DFT results

1T-stannic selenide [P-3m1], uniaxial strain ε = +1.5% along [11-20]
functional: PBE+D3
atomic volume: 27 Å^3/atom
lab value: unstrained SnSe2 (P-3m1): volume = 25.64 Å³/atom (diffraction)

RuIrSi4 [P4/mmm], (110) in-plane biaxial strain of -1%
functional: DFT (PBE)
relative change in the (110) interplanar spacing: 1.879 %

Cd6TeS3Se2 [Cm], +0.5% biaxial strain in the (001) plane
functional: DFT (PBE)
remark: doubtful
hole conductivity effective mass (directional harmonic mean): 0.252 m₀

Al2SeS, ultrathin sheet
functional: optB88-vdW
hole conductivity effective mass (directional harmonic mean): 2.788 m₀

KScHf2O6 [C2/m]
functional: DFT (PBE)
remark: doubtful
hole conductivity effective mass (directional harmonic mean): 2.697 m₀

cubic CsSnCl3 [Pm-3m]
functional: PET-OMat-S (machine-learned potential)
atomic volume: 36 Å^3/atom
lab value: volume = 33.35 Å³/atom (diffraction)

SnWO5 [Pm], uniaxial strain ε = +3.6% along [001]
functional: DFT (PBEsol)
longest O bond length in the first coordination shell: 2.130 Å
mean lateral strain ε_lat: -0.376 %

GaB2As3 [P3m1]
functional: SevenNet-l3i5 (machine-learned potential)
stiffness matrix element C44: 36.63 GPa
polycrystalline Poisson's ratio ν (Hill average): 0.285
theoretical Vickers hardness (H_v, empirical model): 6.154 GPa
polycrystalline longitudinal elastic wave velocity v_l: 5.020 km/s
v_t (polycrystal): 2.751 km/s
Debye characteristic temperature from elastic data: 360.6 K

K2SnO2 [Immm]
functional: MACE-MPA-0 (machine-learned potential)
Hill-averaged shear modulus G_H: 16.08 GPa
isotropic Young's modulus in the Voigt–Reuss–Hill (VRH) scheme: 40.61 GPa
polycrystalline Poisson's ratio ν (Hill average): 0.262
polycrystalline longitudinal elastic wave velocity v_l: 3.799 km/s
v_t (polycrystal): 2.156 km/s
Debye characteristic temperature from elastic data: 254.8 K

BaCaCr2O6 [P4/mmm]
functional: DFT (PBEsol)
remark: not the ground state
magnetic moment per atom: 0.4 μB per atom

HfTe2 (hafnium(IV) telluride) [P-3m1], (0001) in-plane biaxial strain of +3.6%
functional: PBE+D3(BJ)
unit-cell edge length a: 4.023 Å
c-axis lattice parameter: 6.449 Å
density: 7.967 g/cm³
mean nearest-neighbour distance: 2.895 Å
minimum first-shell coordination distance d_min of Hf: 2.895 Å
longest Hf bond length in the first coordination shell: 2.895 Å
lab value: unstrained HfTe2 (P-3m1): a = 3.951, c = 6.658 Å

Rh2O3(II)-type gallium sesquioxide
functional: DFT (PBEsol)
atomic volume: 9 Å^3/atom
lab value: Ga2O3 (C2/m): volume = 10.44 Å³/atom (273 K, diffraction)

GaAsP2Se6 [P21], (100) in-plane biaxial strain of +1%
functional: PBE0@PBE
theoretical band-gap energy: 1.7 eV

Cs6AuCuO2 [P-6m2], (0001) in-plane biaxial strain of -1%
functional: DFT (PBEsol)
unit-cell edge length a: 7.655 Å
density: 5.117 g/cm³
mean nearest-neighbour distance: 2.969 Å
minimum first-shell coordination distance d_min of Cs: 2.754 Å
longest Cs bond length in the first coordination shell: 2.754 Å

KSn3P3 [Pnma], -3.6% strain along the [010] axis, no transverse cell relaxation
functional: DFT (PBEsol)
theoretical minimum direct band gap: 1.327 eV

NaLaPb2O6 [Amm2]
functional: DFT (PBEsol)
atomic volume: 15 Å^3/atom

MoSiC2 [P-4m2], +3% biaxial strain in the (001) plane
functional: AM05
remark: doubtful
elastic strain energy: 17.84 meV per atom

EuCu3Al7 [R-3c]
functional: PBE+U
largest single-site spin moment (m_max): 6.710 Bohr magnetons

NiAgPt2 [P4/mmm]
functional: EAM (force field)
lowest q = 0 optical phonon frequency ν_opt (minus sign if imaginary): 110.8 cm⁻¹

W4S3Se5 [P3m1], (0001) in-plane biaxial strain of -1.5%
functional: DFT (PBE)
theoretical minimum direct band gap: 1.482 eV

MgZn3O4 [Amm2], uniaxial strain ε = +1% along [100]
functional: DFT (PBEsol)
atomic volume: 12 Å^3/atom

AlVO4 (aluminium orthovanadate) [I-4m2]
functional: PW91
remark: doubtful
conduction-band effective mass: 0.42 m₀

Ge2ZrTiO6 [I4mm]
functional: DFT (PBEsol)
hole conductivity effective mass (directional harmonic mean): 0.642 m₀

NdFe4Co5Si4 [I4/mcm]
functional: DFT (PBE)
formation energy from the elements: -0.4 eV per atom

Sr3ZrTi2O9 [Cmmm], (001) in-plane biaxial strain of -2.25%
functional: rigid-ion Morse (force field)
elastic strain energy: 15.10 meV per atom
average in-plane normal stress (+ tensile, − compressive): -8.777 GPa

pyrite ruthenium(IV) sulfide, using the NiS2 cell parameters
functional: HSE06 hybrid DFT
theoretical band-gap energy: 1.5 eV
lab value: unstrained RuS2 (Pa-3): band gap = 1.22 eV (single crystal, optical absorption)

Si3Sn [P-4m2], under biaxial strain of +1.6% in the (001) plane, other dimensions fixed
functional: MACE-MPA-0 (machine-learned potential)
lowest q = 0 optical phonon frequency ν_opt (minus sign if imaginary): 114.5 cm⁻¹

LaCoAl4 [Pmma], -2.4% uniaxial strain along [001]
functional: DFT (PBEsol)
unit-cell edge length a: 7.664 Å
cell parameter along the b axis: 4.049 Å
c-axis lattice parameter: 6.758 Å
density: 4.842 g/cm³
mean nearest-neighbour distance: 2.524 Å
minimum first-shell coordination distance d_min of Co: 2.286 Å
lab value: LaCoAl4 (Pmma): a = 7.701, b = 4.082, c = 7.023 Å (diffraction, on the paper's own axes); unstrained LaCoAl4 (orthorhombic, Pmma): density = 4.61 g/cm³

SnO (tin(II) oxide) [Pmn21]
functional: PBE+D3(BJ)
bulk modulus K: 20 GPa
lab value: SnO (P4/nmm): bulk modulus = 35 GPa (powder, energy-dispersive X-ray diffraction under pressure)

AgCuSn2 [P-3m1]
functional: DFT (PBE)
formation energy from the elements: 0.0 eV per atom

Ca2ZnO2Cl2 [I4/mmm]
functional: DFT (PBEsol)
theoretical minimum direct band gap: 3.081 eV

orthorhombic perovskite sodium magnesium trifluoride, uniaxial strain ε = +4.5% along [100]
functional: DFT (PBEsol)
theoretical band-gap energy: 6.7 eV